First-principles data

r²SCAN gives Na$_2$CdZrO$_4$ [I$\bar{4}$] a density of 4.039 g/cm³, a mean distance to the nearest neighbour of 2.086 Å, a lattice constant a of 5.163 Å, a lattice constant c of 9.673 Å and a mean distance from the Na site to its 4 nearest neighbours of 2.313 Å.

HSE06+D3(BJ) gives In$_2$Al$_2$Te$_3$S$_3$ [Cm] a mean electron mass of 0.53 electron masses.

r²SCAN gives GaAl$_2$N$_3$ [P6$_3$mc] (under an applied pressure of 8 GPa) a lowest optical phonon at the zone centre (negative if imaginary) of 84.11 cm⁻¹, a mean lattice thermal conductivity at 300 K of 191.0 W/(m K), a lattice thermal conductivity across the c axis at 300 K of 231.1 W/(m K), a lattice thermal conductivity along the c axis at 300 K of 110.8 W/(m K) and a mean lattice thermal conductivity at 300 K with a single isotope of each element of 202.1 W/(m K).

SevenNet-l3i5 (machine-learned potential) gives CaRu$_2$O$_6$ [P$\bar{3}$1m] a lowest optical phonon at the zone centre (negative if imaginary) of 120.5 cm⁻¹.

PBEsol predicts that Bi2SiO5 [Cmc21] (-0.5% biaxial strain in the (100) plane) has a lowest optical phonon at the zone centre (negative if imaginary) of 60.04 cm⁻¹, a mean electronic relative permittivity of 5.027 and a long-wavelength refractive index (mean over directions) of 2.242.

PBEsol predicts that TiRhPtAl [I-4m2] has a bulk modulus of 216 GPa.

PBEsol+D3 gives SrCa$_3$S$_4$ [Cmmm] a calculated smallest direct gap of 2.153 eV.

HSE06 predicts that Mg$_4$Mn$_4$Sn$_3$Ge [I4mm] has a volume of 21.3 Å³ per atom.

PBEsol predicts that Pt7Au [Fm-3m] has a volume of 15.3 Å³ per atom.

HSE06 predicts that SrC$_6$ [R$\bar{3}$m] has a calculated band gap of 0.00 eV. Measurements on SrC6 (P63/mmc) find a band gap of 0 eV (a metal, no gap).

PBEsol+SOC predicts that MoTeS4 [P2/m] (+1% biaxial strain in the (100) plane) has a net moment of 0.00 μB per atom.

GFN1-xTB (tight binding) gives Al3P2As [Pmn21] an elastic Debye temperature of 420.6 K.

SevenNet-0 (machine-learned potential) predicts that VCrNi$_8$ [P4/m] ((001)-plane biaxial strain: +2.4%) has an energy relative to the unstrained cell of 5.238 meV/atom and a mean in-plane stress, positive in tension of 3.094 GPa.

PBEsol predicts that HfAg$_2$Au [I4/mmm] (in the TiAg$_2$Au lattice) has a mean distance to the nearest neighbour of 2.845 Å and a mean distance from the Hf site to its 12 nearest neighbours of 2.852 Å.

HSEsol predicts that zircon-type yttrium orthovanadate has a calculated band gap of 4.38 eV. In the lab, YVO4 (I41/amd) shows a band gap of 3.8 eV (zircon, single crystal, optical absorption and reflectance).

HSE06 gives Ag2Hg4B2Se3S5 [P1] a mean distance from Se to its nearest neighbour of 2.087 Å.

r²SCAN gives CsYHgF$_6$ [P312] (-1% uniaxial strain parallel to [0001]) a volume of 22.3 Å³ per atom.

PBEsol0 predicts that LiSeO$_3$F [C2/m] has a calculated band gap of 6.63 eV.

PET-OMAD-S (machine-learned potential) gives TiMoInC [P$\bar{6}$m2] (remark: without LO-TO splitting) a top optical phonon of 674 cm⁻¹.

PBEsol gives ScInGa2N4 [R-3m] (+1.2% biaxial strain in the (0001) plane) an energy relative to the unstrained cell of 4.384 meV/atom and a mean in-plane stress, positive in tension of 5.521 GPa.

r2SCAN+SOC predicts that CaCu$_2$C$_2$ [Fddd] has a density of states within about 0.2 eV of the Fermi level of 0.489 states/eV per atom.

r2SCAN+D3(BJ)-ATM gives CaSiTeO$_6$ [P$\bar{6}$c2] a mean electron mass of 0.58 electron masses.

PBEsol predicts that molybdenum trisulfide [Imma] ((001)-plane biaxial strain: +2%) has a calculated band gap of 0.00 eV.

AM05 predicts that δ′-dititanium nitride ((100)-plane biaxial strain: -3%) has a volume of 11.8 Å³ per atom. In experiments on unstrained Ti2N (I41/amd), the volume is 12.58 Å³/atom (diffraction).